Computed values

PuNTe (P4/nmm); LDA; density of states within about 0.2 eV of the Fermi energy 1.825 states/eV per atom; spin polarization near the Fermi level 79.90 %; maximum spin magnetic moment on a single atom 3.284 μB
Cu₄AuRh (Pmmm, orthorhombic); PBEsol; density of states within about 0.2 eV of the Fermi energy 0.739 states/eV per atom
HfTiTe4 (P2/m); HSE06+D3(BJ); density of states within about 0.2 eV of the Fermi energy 0.199 states/eV per atom
Fe5Co2Ni (I4/mmm), +2% biaxial strain in the (001) plane; BEEF-vdW; density of states within about 0.2 eV of the Fermi energy 0.845 states/eV per atom; spin polarization near the Fermi level -64.84 %; maximum spin magnetic moment on a single atom 2.741 μB
V₄N₃ (I4/mmm, tetragonal), fixed Nb₄N₃ cell; PBEsol; density of states within about 0.2 eV of the Fermi energy 0.972 states/eV per atom
Zr₂Sc₃N₄ (R3̄m, rhombohedral); r2SCAN+SOC; density of states within about 0.2 eV of the Fermi energy 0.315 states/eV per atom
Ca2CrI6 (P-31m), at 1 GPa; rev-vdW-DF2; density of states within about 0.2 eV of the Fermi energy 0.506 states/eV per atom; spin polarization near the Fermi level 100 %; maximum spin magnetic moment on a single atom 3.649 μB
ZnBaSi (P6₃/mmc, hexagonal), (101̄0) biaxial strain, ε = -1.2%; MVS; density of states within about 0.2 eV of the Fermi energy 0.177 states/eV per atom
Hf4NbC4 (I4/m); LDA (VWN); density of states within about 0.2 eV of the Fermi energy 0.425 states/eV per atom
ZnMn₃La₂Si₄ (P4̄m2, tetragonal), ISPIN = 1; r2SCAN; density of states within about 0.2 eV of the Fermi energy 1.017 states/eV per atom
IrCo₂Nb (Fm3̄m, cubic); r2SCAN; density of states within about 0.2 eV of the Fermi energy 1.083 states/eV per atom; mean Fermi speed 3.133 10⁵ m/s; spin polarization near the Fermi level -15.18 %; maximum spin magnetic moment on a single atom 1.925 μB
Ni₃Co₄Ag (P3m1, trigonal); r2SCAN; density of states within about 0.2 eV of the Fermi energy 0.942 states/eV per atom; spin polarization near the Fermi level -69.70 %; maximum spin magnetic moment on a single atom 1.901 μB
Al₂Cu₂IrPt (Fmm2, orthorhombic); HSE06; density of states within about 0.2 eV of the Fermi energy 0.367 states/eV per atom
Ni2CuAl5 (Imm2); rev-vdW-DF2; density of states within about 0.2 eV of the Fermi energy 0.399 states/eV per atom
hcp Cu (P63/mmc), +1.5% biaxial strain in the (0001) plane; SCAN; density of states within about 0.2 eV of the Fermi energy 0.312 states/eV per atom; mean Fermi speed 9.952 10⁵ m/s
MoZr₂Hg (P4/mmm, tetragonal), fixed MgZr₂Mo cell; PBEsol+SOC; density of states within about 0.2 eV of the Fermi energy 0.823 states/eV per atom; mean Fermi speed 3.429 10⁵ m/s
Ta4NbC5 (I4/m); OFR2; density of states within about 0.2 eV of the Fermi energy 0.326 states/eV per atom
TiBrI₂ (Ama2, orthorhombic), +3% strain applied along the [010] axis; LDA (remark: doubtful: the k-mesh, or the interpolation on it, may be too coarse); density of states within about 0.2 eV of the Fermi energy 1.162 states/eV per atom; spin polarization near the Fermi level 83.42 %; maximum spin magnetic moment on a single atom 0.523 μB
FeKO₃ (Pm3̄m, cubic), fixed KOsO₃ cell; LAK; density of states within about 0.2 eV of the Fermi energy 0.429 states/eV per atom; spin polarization near the Fermi level -52.47 %; maximum spin magnetic moment on a single atom 3.319 μB
Al₅Zn₂Ti (C2/m, monoclinic), (010) biaxial strain, ε = -2%; HSEsol; density of states within about 0.2 eV of the Fermi energy 0.246 states/eV per atom; ΔE vs. the undeformed cell 7.802 meV per atom; average in-plane normal stress (+ tensile, − compressive) -4.190 GPa
FeCo4Ni2Pd (Pm); LDA; density of states within about 0.2 eV of the Fermi energy 1.085 states/eV per atom; spin polarization near the Fermi level -70.45 %; maximum spin magnetic moment on a single atom 2.619 μB
Al₃Cu₃Ru₄ (Cm, monoclinic); optB88-vdW; density of states within about 0.2 eV of the Fermi energy 0.888 states/eV per atom
BaCd₃O₄ (Cmmm, orthorhombic); v2-sregTM; density of states within about 0.2 eV of the Fermi energy 0.122 states/eV per atom
TcHgF₆ (C2/m, monoclinic); rev-vdW-DF2 (remark: doubtful: the average over energy may be far from the value at the Fermi level itself, and can even change the other way); density of states within about 0.2 eV of the Fermi energy 1.461 states/eV per atom
Cu₅Ir₂ (R3̄m, rhombohedral); optPBE-vdW; density of states within about 0.2 eV of the Fermi energy 0.577 states/eV per atom
CoMn₃Ta₂ (R3̄m, rhombohedral); LDA; density of states within about 0.2 eV of the Fermi energy 1.075 states/eV per atom
U₂N₂Se (P3̄m1, trigonal); AM05; density of states within about 0.2 eV of the Fermi energy 1.842 states/eV per atom; spin polarization near the Fermi level 48.84 %; maximum spin magnetic moment on a single atom 1.228 μB [experiment: ordered moment 2.2 μB (for U, 4.2 K)]
SnIr₇ (Fm3̄m, cubic), +1.6% strain applied along the [110] axis; MVS; density of states within about 0.2 eV of the Fermi energy 0.659 states/eV per atom
ordered Hf₀.₅Zr₁.₅MoSi₂ (Amm2, orthorhombic), (001) biaxial strain, ε = +2%; r2SCAN+SOC; density of states within about 0.2 eV of the Fermi energy 0.345 states/eV per atom
TaFePb₂O₆ (P4/mmm, tetragonal), (110) in-plane biaxial strain of -3.6%, no out-of-plane cell relaxation; OFR2 (remark: not the ground state); density of states within about 0.2 eV of the Fermi energy 0.235 states/eV per atom; spin polarization near the Fermi level -40.42 %; maximum spin magnetic moment on a single atom 2.479 μB [experiment: unstrained TaFePb2O6 (alloy, R3m): ordered moment 3.08 μB (for Fe, 10 K, neutron powder diffraction)]
A15 PdV₃; PBEsol; density of states within about 0.2 eV of the Fermi energy 1.609 states/eV per atom
AuNb (P4/mmm, tetragonal); r2SCAN; density of states within about 0.2 eV of the Fermi energy 0.751 states/eV per atom; mean Fermi speed 5.703 10⁵ m/s